Calculations on ZnAl$_{2}$HfN$_{4}$ (space group I$\bar{4}$2m) with r2SCAN yield an energy of formation of -1.28 eV per atom.
Calculations on Ru$_{2}$NiPtSi$_{2}$ (space group P4/mmm) with optB86b-vdW yield a density of states within about 0.2 eV of the Fermi level of 0.843 states/eV per atom, a shear modulus (Hill average) of 93.30 GPa, a Young's modulus (Hill average) of 246.6 GPa, an elastic constant C11 of 333.9 GPa, an elastic constant C12 of 168.0 GPa and an elastic constant C13 of 176.7 GPa.
With PBEsol, we obtain for Ti$_{2}$WAl$_{2}$ (space group C2/m) (P = 15 GPa) a density of states within about 0.2 eV of the Fermi level of 0.643 states/eV per atom.
With PBEsol, we obtain for Fe3Ru4Si (space group I4/mmm) a density of states within about 0.4 eV of the Fermi level of 0.856 states/eV per atom and a largest spin moment on one atom of 2.662 μB.
With LDA, we obtain for CoPd$_{3}$ (space group P6$_{3}$/mmc) a net moment of 0.78 μB per atom. Measurements on CoPd3 (phase not stated) find a saturation moment per atom of 0.84 μB.
With r2SCAN, we obtain for Mg2VO3 (space group Immm) (+2% uniaxial strain along [010], other dimensions held) a hole mass (harmonic mean over directions) of 3.341 m_e, a largest spin moment on one atom of 2.530 μB, an energy relative to the unstrained cell of 3.713 meV/atom and a uniaxial stress, positive in tension of 6.397 GPa.
Calculations on Ni$_{3}$Sb (space group I4/mmm) with HSE06 yield a bulk modulus of 187 GPa.
Calculations on Fe$_{4}$CoBi$_{4}$ (space group I4/m) with PBEsol yield a net moment of 1.20 μB per atom.
Calculations on Fe$_{6}$GaCd (space group P4/mmm) with r2SCAN+SOC yield a density of states within about 0.2 eV of the Fermi level of 0.629 states/eV per atom, a largest spin moment on one atom of 2.763 μB and a largest orbital moment on one atom, in size of 0.052 μB.
With HSE06, we obtain for LiPt$_{3}$ (space group Pm$\bar{3}$m) a density of states within about 0.2 eV of the Fermi level of 0.357 states/eV per atom.
With PET-OMat-S (machine-learned potential), we obtain for Li3In2 (space group R-3m) (+0.5% biaxial strain in the (0001) plane) a volume of 19.2 Å³ per atom. When unstrained Li3In2 (R-3m) is measured, the volume is 19.18 Å³/atom (diffraction).
With PBEsol, we obtain for CoPt$_{7}$ (space group Fm$\bar{3}$m) (-2% biaxial strain parallel to (001)) a volume of 14.3 Å³ per atom.
Calculations on Zr$_{4}$ZnCdC$_{2}$ (space group P$\bar{6}$m2) with PET-MAD-S 1.6 (machine-learned potential) (remark: without LO-TO splitting) yield a top optical phonon of 537 cm⁻¹.
With LDA, we obtain for cubic perovskite CsHgCl$_{3}$ a density of states within about 0.2 eV of the Fermi level of 0.147 states/eV per atom, a shear modulus (Hill average) of 15.49 GPa, a Young's modulus (Hill average) of 41.39 GPa, an elastic constant C11 of 76.18 GPa, an elastic constant C12 of 25.07 GPa and an elastic constant C44 of 10.94 GPa.
Calculations on Mg$_{4}$MnSTe$_{4}$ (space group I$\bar{4}$) with PBEsol yield a net moment of 0.50 μB per atom.
With rVV10, we obtain for C$_{16}$H$_{4}$Br$_{4}$N$_{4}$ (space group P$\bar{1}$) (+3.6% biaxial strain parallel to (100)) a volume of 13.9 Å³ per atom.
With LDA, we obtain for NiAgPt (space group Imma) (at 4.5 GPa) a density of states within about 0.2 eV of the Fermi level of 1.400 states/eV per atom, a spin polarisation near the Fermi level of -49.10 % and a largest spin moment on one atom of 0.441 μB.
With HSE06, we obtain for Ag2CdGeS3Te (space group Pm) a volume of 25.4 Å³ per atom.
Calculations on La$_{2}$Fe$_{17}$ (space group R$\bar{3}$m) (-1% biaxial strain parallel to (0001)) with MACE-MPA-0 (machine-learned potential) yield an energy relative to the unstrained cell of 1.751 meV/atom and a mean in-plane stress, positive in tension of -1.978 GPa.
With r2SCAN, we obtain for Ti$_{2}$Te (space group P6$_{3}$/mmc) a bulk modulus of 98 GPa.
Calculations on γ′-TiNi$_{3}$ with HSE06 yield a mean Fermi velocity of 2.916 10⁵ m/s.
Calculations on C$_{4}$H$_{15}$B$_{11}$Br$_{6}$Sn (space group P$\bar{1}$) with PBEsol+D3 (remark: doubtful) yield a hole mass (harmonic mean over directions) of 2.889 m_e.
With rVV10, we obtain for CClN (space group I4mm) (remark: without LO-TO splitting) a top optical phonon of 2173 cm⁻¹. As measured, CClN (Pmmn) has a highest zone-centre phonon of 2210 cm⁻¹ (polycrystal, 78 K, Raman).
With rVV10, we obtain for SbSeCl (space group P21/m) a volume of 28.9 Å³ per atom.